Computed values

With HSE06 hybrid DFT, we obtain for CuInGeSe4 (I-4) (+2% biaxial strain in the (001) plane) a calculated electronic band gap of 1.81 eV. Experimentally, unstrained CuInGeSe4 (tetragonal) has a band gap of 1.26 eV.
Calculations on PbBr₂ (Cmce) with rev-vdW-DF2 yield a calculated electronic band gap of 2.37 eV. When PbBr2 (Pnma) is measured, the band gap is 4.1 eV (8 K, two-photon excitation spectroscopy).
Calculations on antifluorite Li2Te (Fm-3m) with WC yield a calculated electronic band gap of 2.33 eV.
With DFT (PBE), we obtain for rock-salt ZnO (Fm-3m) (-3% biaxial strain in the (110) plane, other dimensions held) a static εr of 21.2. Experimentally, unstrained ZnO (P63mc) has a static permittivity of 9 (300 K, bulk).
With DFT (PBE), we obtain for Ge₂NF (Pmn2₁) a conduction-band effective mass of 0.27 m₀.
Calculations on PdNi (R-3m) ((0001) biaxial strain, ε = +0.75%) with DFT (PBEsol) yield an a-axis length of 2.671 Å, a c-axis length of 12.45 Å, a mass density of 10.70 g/cc, a mean NN distance of 2.585 Å, a minimum distance from Pd to its nearest neighbors of 2.585 Å and a first-shell Pd bond distance (max.) of 2.671 Å.
Calculations on BaZrAg₂Pb₂ (P-62m) (P = 2 GPa) with DFT (PBE) yield a volume of 25.7 Å³ per atom.
With GW (G₀W₀@PBE), we obtain for rock-salt BeS a calculated smallest direct gap of 5.199 eV.
With EAM (force field), we obtain for FeCoNi (P3m1) a volume of 11.2 Å³ per atom.
Calculations on HfC (P6₃/mmc) with r2SCAN meta-GGA yield a DOS near EF (about ±0.2 eV) of 0.084 states/eV per atom.
With DFT-LDA, we obtain for CoNi₃Si₈ (Pmmm) ((001) biaxial strain, ε = +2%) a DOS near EF (about ±0.4 eV) of 0.240 states/eV per atom.
Calculations on Na2CaSnO4 (C2/m) with PET-OMAD-S (machine-learned potential) yield a volume of 12.8 Å³ per atom.
With DFT-LDA, we obtain for Co₂SSe (C222) (lattice fixed to that of Fe₂SSe) a net spin moment of 0.00 μB/atom.
With HSE06@PBE, we obtain for GaAl2As3 (P3m1) (-2% biaxial strain in the (11-20) plane) a calculated electronic band gap of 1.74 eV.
With SevenNet-0 (machine-learned potential), we obtain for L10 TiGa (+2.4% biaxial strain parallel to (001), zero out-of-plane strain) (remark: without LO-TO splitting) a highest Γ-point phonon frequency of 184 cm^-1.
With r2SCAN+D3(BJ), we obtain for CdSnO₂ (P2₁/m) a mass density of 6.485 g/cc, a mean NN distance of 2.114 Å, an a-axis length of 5.077 Å, a lattice parameter b of 3.485 Å, a c-axis length of 7.750 Å and a lattice angle β of the conventional cell of 100.7 °.
With DFT (PBEsol), we obtain for InBGaAl2P5 (R3m) a formation enthalpy of -0.24 eV atom⁻¹.
With DFT (PBEsol), we obtain for an atomically thin sheet of GaTe a valence band maximum below the vacuum level of 5.36 eV.
Calculations on an atomically thin sheet of InS (under an in-plane biaxial strain of +0.5%) with DFT (PBE) yield a hole effective mass mh* harmonically averaged over directions of 0.553 m₀.
With DFT (PBEsol), we obtain for K₂PdBr₄ (P4/mmm) (remark: without LO-TO splitting) a highest Γ-point phonon frequency of 258 cm^-1. In the lab, it shows a highest zone-centre phonon of 260 cm⁻¹ (vibrational spectroscopy).
With r2SCAN meta-GGA, we obtain for a sheet of ScSbSeTe2 a lowest optical phonon frequency at Γ (imaginary shown as negative) of 49.77 cm^-1.
Calculations on zinc-blende InSb (F-43m) with DFT-LDA yield a VRH shear modulus G of 22.32 GPa, a Hill Young's modulus EH of 57.73 GPa, a second-order elastic constant C11 of 66.40 GPa, a second-order elastic constant C12 of 36.55 GPa, a second-order elastic constant C44 of 29.24 GPa and a Poisson's ratio νH in the Hill approximation of 0.293. Experiment gives InSb (F-43m) a shear modulus of 22.1 GPa (isotropic average of measured elastic constants), a Young's modulus of 61.9 GPa (zincblende, isotropic polycrystal average), a C11 of 66.69 GPa (single crystal, 300 K), a C12 of 35.31 GPa (zinc blende, 300 K), a C44 of 30.2 GPa (single crystal, 300 K) and a Poisson's ratio of 0.298 (isotropic average of measured elastic constants).
Calculations on an atomically thin sheet of HfTiS₂Se₂ (under an in-plane biaxial strain of -1.6%) with revTPSS (remark: doubtful: the gap is so narrow that the bands may be crossed or inverted) yield a calculated electronic band gap of 0.04 eV.
With r2SCAN meta-GGA, we obtain for Hf₃Zr₂O₁₀ (I4/mmm) a conduction-band effective mass of 1.05 m₀.